TiHfCN (P4/mmm) by PBEsol → density of states within about 0.2 eV of the Fermi energy 0.279 states/eV per atom, Fermi-surface average of v_F 6.936 10⁵ m/s, shear modulus (VRH average) 199.6 GPa, aggregate Young's modulus Y (VRH) 482.6 GPa, c11 558.1 GPa, c12 189.3 GPa
WSiO₄ (F4̄3m, no. 216) by PBE → ΔH_f -1.82 eV atom⁻¹
trigonal elemental selenium (P3₂21, no. 154) by PBE+D3(BJ) → theoretical E_g^dir 0.508 eV; vs experimental value: smallest direct gap = 1.95 eV (at an unstated temperature)
Sr₂NiWO₆ (strontium nickel tungstate) (Fm3̄m, no. 225), lattice fixed to that of Ba₂NiWO₆ by PBEsol (remark: doubtful) → electron band mass 0.69 m_0
YScAlN₃ (C2/m, no. 12), pressure: 1.5 GPa by PBEsol (remark: doubtful: the gap is so narrow that the bands may be inverted) → electron band mass 0.27 m_0
ordered Sn₀.₅Ge₀.₅N (Ima2, no. 46), ε_biax = +0.5% in the (001) plane by PW91 → mean atomic volume 14.8 Å³/atom
Cd₆TeS₃Se₂ (Cm, no. 8) by PBE → electron band mass 0.08 m_0
SnPb3C2Ge2 (Pmm2) by PBEsol → ΔH_f 0.90 eV atom⁻¹